According to HSE, CsNbO3 (C2/m, no. 12) has a calculated energy band gap of 4.33 eV.

According to HSE06+D3, CuTe2I (P21/c, no. 14) has a calculated energy band gap of 1.58 eV. In the lab, CuTe2I (P21/c) shows an optical gap of 1.2 eV (single crystal, 298 K, spectral reflectance).

At the r²SCAN level, CaN8 (Im-3m, no. 229) shows a calculated energy band gap of 0.00 eV.

According to HSE, PbAl(OH)2F3 (P-1, no. 2) has a calculated energy band gap of 5.93 eV.

At the HSE level, Ge2SiH (P-1, no. 2) shows a calculated energy band gap of 1.16 eV.

According to HSE, Sn2BrF3 (P213, no. 198) has a calculated energy band gap of 4.07 eV.

According to HSE, Ba2GeSe4 (P21/m, no. 11) has a calculated energy band gap of 2.35 eV.

At the HSE level, gamma-CuBr (F-43m) shows a calculated energy band gap of 2.20 eV. As measured, it has a band gap of 2.94 eV (cubic, 293 K).

According to HSE, Rb2TlI2Br (P-3m1, no. 164) has a calculated energy band gap of 4.09 eV.

According to r2SCAN+rVV10, KBaP (Pnma, no. 62) has a calculated energy band gap of 1.24 eV.

At the HSE level, H8Si7O3F6 (P1, no. 1) shows a calculated energy band gap of 3.98 eV.

At the r2SCAN+rVV10 level, Cs2NbOCl5 (I4mm) shows a calculated energy band gap of 2.39 eV.

At the r²SCAN level, WAl4 (Cm) shows a calculated energy band gap of 0.00 eV.

According to HSE, Ra2P2Se6 (P21/c, no. 14) has a calculated energy band gap of 2.98 eV.

At the evGW0 level, Na2PdO3 (C2/m, no. 12) shows a calculated energy band gap of 3.02 eV.

At the an optimally tuned hybrid with spin-orbit coupling level, Rb2MgCdI6 (Fm-3m) shows a calculated energy band gap of 2.28 eV.

At the HSE level, PbUO4 (R-3m) shows a calculated energy band gap of 3.03 eV.

According to DD-r2SCANH with spin-orbit coupling, cubic perovskite TlCdF3 has a calculated energy band gap of 6.87 eV.

According to HSE, KLiSe (P63/mmc, no. 194) has a calculated energy band gap of 3.43 eV.

According to r2SCAN+rVV10, CaAgBr3 (R-3c) has a calculated energy band gap of 3.59 eV.

According to r²SCAN, La3Lu4Pd2Ag3 (P4/mmm, no. 123) has a calculated energy band gap of 0.00 eV.

At the HSE level, antiperovskite Sr3SbN (Pm-3m, no. 221) shows a calculated energy band gap of 0.95 eV. Experiment gives it an optical gap of 1.15 eV (at an unstated temperature, by diffuse reflectance, on a powder).

At the r2SCAN+rVV10 level, Zr3PdN (I4/mcm, no. 140) shows a calculated energy band gap of 0.00 eV.

At the HSE level, NaAsS2 (P21) shows a calculated energy band gap of 2.22 eV. In experiments on NaAsS2 (P21/c), the band gap is 2.23 eV.